Pd5Ga (#59) by PET-OMAD-S (machine-learned potential) → V/N 14.4 Å³/atom
Tl2CdGeO4 (#82) by PBEsol (remark: doubtful) → electron effective mass m* 0.74 m_0
ZrNi2In3 (#191) by r²SCAN → heat of formation -0.06 eV/atom
V3Se (#121) by r2SCAN+D3(BJ)-ATM → V/N 13.5 Å³/atom
WMo2ReS8, nanosheet, -1% uniaxial strain along a shortest lattice vector by r²SCAN → density of states within about 0.2 eV of the Fermi energy 0.319 states/eV per atom, strain energy 1.201 meV/atom, σ_2D (uniaxial, tensile positive) -1.025 N/m
FeNi2Al4 (#139) by MACE-MPA-0 (machine-learned potential) → G_VRH 78.71 GPa, isotropic Young's modulus in the Voigt–Reuss–Hill (VRH) scheme 198.8 GPa, elastic modulus C11 232.2 GPa, elastic modulus C12 79.90 GPa, elastic modulus C13 111.5 GPa, elastic modulus C33 187.8 GPa
Cd5Hg3Se6Te2 (#160), -1.5% uniaxial strain along [1-100] by MACE-MPA-0 (machine-learned potential) → V/N 32.1 Å³/atom
Hf2Ti2IrCu (#123), -3.6% biaxial strain in the (001) plane, other dimensions held by HSE06 → density of states within about 0.2 eV of the Fermi energy 0.342 states/eV per atom
6R-TaSe2 (#160), +1% biaxial strain in the (0001) plane, other dimensions held by HSE06+D3(BJ) → theoretical electronic band gap 0.00 eV [measured: unstrained TaSe2 (P63/mmc): band gap = 0 eV (a metal, no gap)]
YbNiIn2 (#63) by r²SCAN → lattice parameter a 4.280 Å, b-axis length 10.29 Å, lattice constant c 7.531 Å, calculated density 9.244 g/cm^3, average nearest-neighbor distance 2.714 Å [measured: a = 4.307, b = 10.33, c = 7.581 Å (diffraction, on the paper's own axes)]
tellurite (TeO2), +1.6% uniaxial strain along [001] by EV93 → theoretical electronic band gap 2.65 eV [measured: unstrained TeO2 (Pbca): optical gap = 3.7 eV (optical absorption)]
HfTaGe (#129), at 2.5 GPa by LAK → density of states within about 0.2 eV of the Fermi energy 0.319 states/eV per atom
Ti2AlC MAX phase by HSE03 → density of states within about 0.2 eV of the Fermi energy 0.261 states/eV per atom
Nb2TiGeC4 (#156) by vdW-DF3-opt2 → V/N 13.4 Å³/atom
YScAl6 (#123) by PET-MAD-S 1.6 (machine-learned potential) (remark: without LO-TO splitting) → highest phonon wavenumber at q = 0 (without LO–TO splitting) 319 cm-1
C4H10F4GeS2 (P21/c), at 1.5 GPa by r2SCAN+D3(BJ) (remark: without LO-TO splitting) → highest phonon wavenumber at q = 0 (without LO–TO splitting) 3202 cm-1
Hf4Se5S3 (#6), Pm order with 50% unlike pairs by PET-OMAD-S+D3(BJ) (machine-learned potential) → heat of formation -1.45 eV/atom
SnPtS3Se (#6) by r²SCAN → hole effective mass (harmonic mean over directions) 0.635 m_0, median photon energy of the optical transitions 3.806 eV
V4Mn5 (I4/mmm), +3% shear strain between [001] and [100] by PBEsol → density of states within about 0.2 eV of the Fermi energy 0.972 states/eV per atom, strain energy 2.958 meV/atom, shear stress component 2.784 GPa
Pd7Pb (Fm-3m) by PET-OMat-S (machine-learned potential) → G_VRH 33.24 GPa, isotropic Young's modulus in the Voigt–Reuss–Hill (VRH) scheme 92.51 GPa, elastic modulus C11 162.2 GPa, elastic modulus C12 132.0 GPa, elastic modulus C44 56.05 GPa, Poisson's ratio (Voigt–Reuss–Hill average) 0.392
InGa2N2Sb (#156), on the lattice of InAl2N2Sb by r2SCAN+rVV10 → theoretical electronic band gap 0.00 eV
C34H28N4 (#12), at 1.5 GPa by HSE06+D3(BJ) → minimum optical phonon frequency ω_min at the Γ point (imaginary modes negative) 34.01 cm-1
ZrPd4Au4 (#139) by r²SCAN → lattice parameter a 8.474 Å, lattice constant c 4.168 Å, calculated density 14.48 g/cm^3, average nearest-neighbor distance 2.802 Å
Hf4Mn (#87) by OFR2 → V/N 19.2 Å³/atom
LaSF (#129), +1% biaxial strain in the (001) plane by PBEsol → out-of-plane strain ε_⊥ for the (001) orientation -1.048 %
TiS2 (Pa-3) by r2SCAN+D3(BJ) → bulk modulus 115 GPa [measured: TiS2 (P-3m1): bulk modulus = 45.9 GPa]
B10N8AsP (#21) by PET-MAD-S 1.6 (machine-learned potential) → heat of formation -0.81 eV/atom
LaScOS2 (#129) by HSE06 → theoretical minimum vertical band gap 0.844 eV
C10H14N4O3 (P-1) by LDA → theoretical minimum vertical band gap 2.707 eV
NaHSe (#129) by HSE06+BSE → median photon energy of the optical transitions 5.575 eV
tetragonal perovskite KMnF3 (#140) by HSE06 (remark: not the ground state) → net spin moment 1.00 μB per atom
Bi2InGaC2O2 (P3m1) by r²SCAN → hole effective mass (harmonic mean over directions) 0.355 m_0